First-principles data

r2SCAN run on Sc3Ni4Pd8In (space group I4/mmm) finished: net magnetic moment μ = 0.11 Bohr magnetons per atom
r2SCAN run on monoclinic Ir1 Sn1 Zr2 (space group P2_1/c, No. 14), no spin finished: formation enthalpy = -0.78 eV atom⁻¹
r²SCAN+rVV10 run on tetragonal Cr2 Mn3 (space group I4/mmm, No. 139) (remark: the magnetic order is undecided) finished: maximum atomic magnetic moment μ_max = 3.45 μB, saturation magnetic polarisation Js = 0.76 T, Fermi-level spin polarization magnitude = 35 %
r2SCAN run on rhombohedral As1 Fe1 Ge2 (space group R3m, No. 160) finished: formation enthalpy = 0.20 eV atom⁻¹
r²SCAN+rVV10 run on orthorhombic As1 Ir1 O5 (space group P2_12_12_1, No. 19) finished: volumetric mass density = 6.74 g/cc, signed distance to the hull of all other phases (positive above) = 240 meV atom⁻¹, energy of cohesion = 4.38 eV atom⁻¹
r2SCAN run on tetragonal Pd3 Te1 (space group I-4, No. 82) finished: incompressibility = 135 GPa
r2SCAN run on trigonal In3 O3 Sc1 (space group P-3m1, No. 164) finished: volumetric mass density = 6.24 g/cc, signed distance to the hull of all other phases (positive above) = 63 meV atom⁻¹, energy of cohesion = 4.80 eV atom⁻¹, density of states at the Fermi level = 0.16 per eV per atom
r2SCAN run on rhombohedral Mg1 O6 Sr3 Tc1 (space group R-3c, No. 167) finished: formation enthalpy = -2.72 eV atom⁻¹
r2SCAN run on tetragonal Al1 O5 Sr2 Y1 (space group P4/mmm, No. 123) finished: mean atomic volume = 13.2 Å³/atom
r2SCAN run on triclinic Ba1 Sb2 V2 (space group P-1, No. 2) (remark: the magnetic order is undecided) finished: net magnetic moment μ = 0.00 Bohr magnetons per atom
r2SCAN run on rhombohedral Al3 Cu1 Ni3 Si5 (space group R3m, No. 160) finished: formation enthalpy = -0.40 eV atom⁻¹
constrained RPA (on r²SCAN's bands without spin) run on 3R-NbSe2 (space group R3m) finished: Hund's exchange JH of the frontier d bands from constrained RPA = 0.19 eV, ion-to-ion electron-transfer cost over the orbitals' spread due to hopping = 0.29, U/W (cRPA, frontier d bands) = 0.29, Hubbard parameter U of the frontier d bands in the constrained random-phase approximation = 1.5 eV
r²SCAN+U run on CaNiSi2O6 (space group C2/c) finished: mean atomic volume = 10.9 Å³/atom; vs experiment: volume 10.88 Å³/atom (diffraction)
r²SCAN+rVV10 run on Ti2Au5As2 (space group Pc) finished: mean atomic volume = 17.4 Å³/atom
r2SCAN run on trigonal B2 Mn1 Os2 (space group P-3m1, No. 164) finished: incompressibility = 244 GPa
r²SCAN+rVV10 run on orthorhombic Ir1 O5 Ru1 (space group Cmc2_1, No. 36) finished: volumetric mass density = 8.01 g/cc, energy of cohesion = 4.95 eV atom⁻¹, density of states at the Fermi level = 0.381 per eV per atom